Calculated properties

[DFT-PBE] CdTiSb2 (P3m1): volume = 28.6 Å³ per atom
[DFT-PBE] Cd2SnO4 (Pbam): volume = 13.3 Å³ per atom; vs experiment: volume 12.51 Å³/atom (diffraction)
[DFT-PBE] orthorhombic Nb3CN2 (Pmmn): volume = 11.0 Å³ per atom
[DFT-PBE] HoNi2Sn2 (P4/nmm): volume = 19.3 Å³ per atom
[DFT-r2SCAN] TiMo3N4 (P-6m2): volume = 9.9 Å³ per atom
[DFT-PBE] rhombohedral ordered Mg0.8Cd0.2Se (R3m): volume = 27.5 Å³ per atom
[DFT (LDA)] tetragonal MnO (I-4m2): volume = 11.3 Å³ per atom; vs experiment: MnO (Fm-3m): volume 10.98 Å³/atom (diffraction)
[DFT-PBE] orthorhombic PdIrGe2 (Pmc2_1): volume = 16.2 Å³ per atom
[DFT-PBE] orthorhombic GeSb2SeTe3 (Imm2): volume = 32.2 Å³ per atom
[MEAM (force field)] orthorhombic Ni7Co2Fe3 (Amm2), +1% uniaxial strain along [001]: volume = 11.3 Å³ per atom
[PET-OMat-S (machine-learned potential)] 2H-CuInO2, at 3 GPa: volume = 13.9 Å³ per atom; vs experiment: CuInO2 (R-3m) at ambient pressure: volume 13.60 Å³/atom (diffraction)
[DFT-PBEsol] CTiO4 (Cmmm): volume = 8.1 Å³ per atom